## Cs2PdBr4 [P4/mmm]
r²SCAN+rVV10 results
cell volume per atom: 41 A^3/atom

## La3InBr3 [Pm-3m, No. 221]
r²SCAN+rVV10 results
cell volume per atom: 35 A^3/atom

## Ba3Cd2Zn4O9 [C2/m, No. 12]
LDA results
cell volume per atom: 14 A^3/atom

## VSb2 [I4/mcm, No. 140]
PBE results
cell volume per atom: 20 A^3/atom
measured: volume 20.18 Å³/atom (293 K, diffraction)

## LaGdAc2O6 [C2/m, No. 12]
r2SCAN results
cell volume per atom: 17 A^3/atom

## ThV2Ge2C [P4/mmm, No. 123]
PBE results
cell volume per atom: 16 A^3/atom

## Nd2MgN2Se [P6_3/mmc, No. 194]
r2SCAN results
cell volume per atom: 18 A^3/atom

## CaIn2O4 [Fd-3m, No. 227]
r2SCAN results
cell volume per atom: 14 A^3/atom

## Os2GaB [Amm2, No. 38]
r2SCAN results
cell volume per atom: 12 A^3/atom

## Mg3V5B12 [P-6m2, No. 187]
r2SCAN results
cell volume per atom: 9 A^3/atom

## Cu2HfI6 [P-3, No. 147]
rev-vdW-DF2 results
cell volume per atom: 34 A^3/atom

## CsNa3TiO4 [Cmcm, No. 63]
r2SCAN results
cell volume per atom: 16 A^3/atom

## Cd2SiO4 [Fd-3m]
r2SCAN results
cell volume per atom: 12 A^3/atom

## Co2BeSi [Fm-3m, No. 225]
PBEsol results
cell volume per atom: 9 A^3/atom

## CaZr(BO3)2 [R-3, No. 148]
r2SCAN results
cell volume per atom: 11 A^3/atom

## ScZr2Po4Te2 [C2/m, No. 12]
r²SCAN+rVV10 results
cell volume per atom: 32 A^3/atom